Computed values

When orthorhombic NbWMo₂Si₈ (space group Pmmm) is calculated with PET-OMat-S (machine-learned potential), the bulk modulus is 197 GPa. When monoclinic In₂GaAsPSb (space group Cm) ([100]–[010] shear strain: +3.38%) is calculated with HSE06, the calculated band gap is 0.4 eV. When orthorhombic SnSi₃ (space group Pmma) is calculated with PET-OMat-S (machine-learned potential), the volume is 24 Å³ per atom. We ran r2SCAN on orthorhombic CuBiZrS₄ (space group Imma) and found that its volume is 22 Å³ per atom. When ZnHOF (space group Cm) is calculated with r2SCAN, the volume is 10 Å³ per atom. Experimentally, ZnHOF (Pnma) has a volume of 9.38 Å³/atom (diffraction). We ran HSE06 on Rb2NaP (space group P63/mmc) (-0.75% biaxial strain in the (0001) plane) and found that its calculated smallest direct gap is 0.834 eV, its energy relative to the unstrained cell is 0.400 meV/atom and its mean in-plane stress, positive in tension is -0.253 GPa. When orthorhombic Ta₃PtN (space group Pmmm) is calculated with PBEsol, the volume is 15 Å³ per atom. When tetragonal Rb₂CsTeH (space group P4/mmm) is calculated with PET-OMat-S (machine-learned potential), the formation energy is -0.7 eV per atom. When ScGaB2N4 (space group Cmmm) is calculated with PBEsol, the density of states within about 0.2 eV of the Fermi level is 0.160 states/eV per atom. We ran revPBE0 on orthorhombic MgO (space group Cmc2₁) and found that its calculated band gap is 6.0 eV. In the lab, MgO (NaCl type, Fm-3m) shows a band gap of 8.0 eV. We ran LDA on monoclinic TlCu₃S₂ (space group C2/m) (remark: doubtful: it includes the strain energy of another functional's geometry) and found that its formation energy is -0.2 eV per atom. In experiments on it, the formation enthalpy is -159 kJ/mol (298 K, EMF). When orthorhombic PdInSb (space group Fmmm) is calculated with HSE06, the density of states within about 0.2 eV of the Fermi level is 0.318 states/eV per atom. We ran r2SCAN+D3(BJ) on trigonal LuScCu₂O₄ (space group P3̄m1) and found that its static dielectric constant is 12. When orthorhombic NbGe₂ (space group Fddd) is calculated with HSE06, the density of states within about 0.2 eV of the Fermi level is 0.263 states/eV per atom, the shear modulus (Hill average) is 105.6 GPa, the Young's modulus (Hill average) is 258.1 GPa, the Poisson's ratio (Hill average) is 0.223, the longitudinal speed of sound in a polycrystal is 6.016 km/s and the transverse speed of sound in a polycrystal is 3.593 km/s. We ran HSE06 on W6PbGe2P3 (space group Cmm2) and found that its density of states within about 0.4 eV of the Fermi level is 0.365 states/eV per atom and its highest zone-centre vibration of the computed cell is 408.1 cm⁻¹. When MgYInCu (space group F-43m) is calculated with HSE06, the calculated band gap is 0.0 eV. When rhombohedral RbCeS₂ (space group R3̄m) (uniaxially strained by -1.2% along [11̄00]) is calculated with HSE06, the largest spin moment on one atom is 0.984 μB, the energy relative to the unstrained cell is 1.015 meV/atom and the uniaxial stress, positive in tension is -0.797 GPa. We ran MACE-MPA-0 (machine-learned potential) on tetragonal NiInSn (space group I4/mmm) and found that its volume is 20 Å³ per atom. When trigonal Ta₄CN (space group P3̄m1) is calculated with r2SCAN+SOC, the density of states within about 0.2 eV of the Fermi level is 0.353 states/eV per atom. When Sc4In2C (space group I4/mmm) is calculated with AM05 (remark: doubtful: it includes the strain energy of another functional's geometry), the formation energy is -0.5 eV per atom. We ran r2SCAN on rhombohedral Fe₂Ni₂Ga (space group R3̄m) and found that its net magnetic moment is 1.3 μB per atom. We ran PBEsol on tetragonal PbSe₂ (space group I4/mcm) and found that its lowest optical phonon at the zone centre (negative if imaginary) is -48.12 cm⁻¹. We ran SCAN on pyrite-type OsO₂ and found that its density of states within about 0.4 eV of the Fermi level is 0.462 states/eV per atom. We ran PBEsol on L12 Pt3Pb (space group Pm-3m) (remark: without LO-TO splitting) and found that its highest zone-center phonon frequency is 157 cm⁻¹. We ran r2SCAN on orthorhombic Fr₂Au₂SeS (space group Amm2) and found that its density is 7.061 g/cm³, its mean distance to the nearest neighbour is 2.790 Å, its mean distance from Se to its 2 nearest neighbours is 2.439 Å and its mean distance from S to its 2 nearest neighbours is 2.319 Å. We ran r2SCAN on CdCN2 (space group R-3m) (+1.6% biaxial strain in the (11-20) plane) and found that its volume is 13 Å³ per atom. When unstrained CdCN2 (R-3m) is measured, the volume is 13.10 Å³/atom (diffraction). We ran r2SCAN on AgAl (space group P213) and found that its density of states within about 0.2 eV of the Fermi level is 0.203 states/eV per atom. When Pt3S2 (space group R32) is calculated with PBEsol, the density of states within about 0.2 eV of the Fermi level is 0.339 states/eV per atom, the elastic constant C11 is 233.0 GPa, the elastic constant C12 is 155.9 GPa, the elastic constant C13 is 106.8 GPa, the elastic constant C33 is 287.0 GPa and the elastic constant C44 is -6.12 GPa. We ran rVV10 on cubic Kr (space group Pm3̄n) (under 3 GPa pressure) (remark: without LO-TO splitting) and found that its highest zone-center phonon frequency is 157 cm⁻¹. When tetragonal HfNi₂B₂ (space group I4/mmm) is calculated with r2SCAN, the formation energy is -0.7 eV per atom. We ran PBEsol on tetragonal Ni₃Al₂Si (space group P4/mmm) and found that its elastic constant C33 is 230.2 GPa, its elastic constant C44 is 117.6 GPa, its Poisson's ratio (Hill average) is 0.324, its longitudinal speed of sound in a polycrystal is 6.712 km/s, its transverse speed of sound in a polycrystal is 3.428 km/s and its elastic Debye temperature is 507.7 K. We ran LDA on tetragonal Al₄NP₂Bi (space group P4̄m2) (at the lattice parameters of Al₄NP₂Sb) and found that its lowest optical phonon at the zone centre (negative if imaginary) is 40.82 cm⁻¹.